First-principles data

Formula & Space group & Theory & Remark & Volume [Å³/atom] & lab value \\
\hline
Na2CdGe2Se6 & Cc & B3LYP & it relaxed far from the starting structure & 30.9 & volume 27.11 Å³/atom (296 K, diffraction) \\
Pb3O4 & P42/mbc & r2SCAN+D4 & - & 18.8 & volume 18.20 Å³/atom (293 K, diffraction) \\
δ-VN & - & MS2 & - & 8.9 & volume 8.79 Å³/atom (diffraction) \\
cubic Tl$_3$VS$_4$ & I$\bar{4}$3m, cubic & revTPSS & - & 26.7 & volume 26.41 Å³/atom (diffraction) \\
triclinic TlInP$_2$Se$_6$ & P$\bar{1}$, triclinic & r2SCAN meta-GGA & - & 28.2 & volume 26.06 Å³/atom (175 K, diffraction) \\
orthorhombic Ba$_3$Ho$_2$P$_4$S$_{16}$ & Pbcn, orthorhombic & HSE06 hybrid DFT & - & 25.5 & volume 24.58 Å³/atom (293 K, diffraction) \\
D03 Fe$_3$Ga & - & AM05 & - & 11.3 & Fe3Ga (Pm-3m): volume 12.67 Å³/atom (diffraction) \\
orthorhombic Ba$_2$YGaTe$_5$ & Cmc2$_1$, orthorhombic & r2SCAN+D3 & - & 35.4 & volume 34.73 Å³/atom (153 K, diffraction) \\
orthorhombic Fe$_4$O$_5$ & Cmcm, orthorhombic & PBEsol, at 300 K with vibrations, on the crystal relaxed again in that & - & 9.6 & volume 9.94 Å³/atom (diffraction) \\
monoclinic NaV$_2$O$_4$ & C2/c, monoclinic & r2SCANh & - & 11.7 & volume 11.58 Å³/atom (293 K, diffraction) \\
B2 NiGa & Pm-3m & vdW-DF3-opt2 & - & 12.2 & volume 12.09 Å³/atom (diffraction) \\
WAl4 & Cm & optB86b-vdW & - & 16.1 & - \\
Ti3SiC2 & P63/mmc & OFR2 & - & 11.9 & volume 11.96 Å³/atom (diffraction) \\
BaHo2CuO5 & Pnma & DFT (PBEsol) & - & 13.2 & volume 13.67 Å³/atom (diffraction) \\
rhombohedral Ni$_3$S$_2$ & - & revPBE+D3 & D3 may have made this false & 12.8 & volume 13.50 Å³/atom (diffraction) \\
cubic ScRh$_3$ & Pm$\bar{3}$m, cubic & MS2 & - & 14.7 & volume 14.83 Å³/atom (diffraction) \\
MAX-phase Cr$_2$AlC & - & PBE+D3 & - & 10.8 & - \\
C40 CrSi2 & P6222 & optB88-vdW & - & 12.0 & volume 12.02 Å³/atom (diffraction) \\
cubic GdRh & Pm$\bar{3}$m, cubic & r2SCAN meta-GGA & - & 20.5 & volume 20.27 Å³/atom (diffraction) \\
cubic Laves phase LaAl2 & Fd-3m & r2SCAN+D3 & - & 22.0 & - \\
sulvanite Cu$_3$NbSe$_4$ & P$\bar{4}$3m, cubic & DFT (PBE) & - & 23.4 & - \\
L12 Fe$_3$Pt & Pm$\bar{3}$m, cubic & revPBE & - & 13.3 & volume 14.49 Å³/atom (diffraction) \\
tetragonal PdPb$_2$ & I4/mcm, tetragonal & r2SCAN meta-GGA & - & 23.7 & volume 22.95 Å³/atom (diffraction) \\
NaCl-type ThS & - & rVV10 & - & 24.2 & volume 22.93 Å³/atom (diffraction) \\
hexagonal CaMg$_2$ & P6$_3$/mmc, hexagonal & HSE06 hybrid DFT & - & 28.5 & volume 28.62 Å³/atom (diffraction) \\
face-centered cubic Ir & - & B3LYP & - & 14.7 & volume 14.15 Å³/atom (diffraction) \\
NaCl-type LiI & - & MS2 & - & 26.4 & volume 27.00 Å³/atom (diffraction) \\
ferroelectric SrBi$_2$Nb$_2$O$_9$ & - & revPBE+D3 & - & 13.7 & volume 13.53 Å³/atom (diffraction) \\
orthorhombic K$_2$O$_2$ & Cmce, orthorhombic & HSE06 hybrid DFT & - & 19.1 & volume 19.10 Å³/atom (diffraction) \\
IrAs3 & Im-3 & DFT-LDA & - & 18.7 & volume 18.97 Å³/atom (diffraction) \\
orthorhombic Cs$_2$CrO$_4$ & Pnma, orthorhombic & LAK & - & 21.3 & volume 20.71 Å³/atom (diffraction) \\
Ga2Sn2S5 & Pna21 & DFT (PBEsol) & - & 22.9 & volume 23.33 Å³/atom (diffraction) \\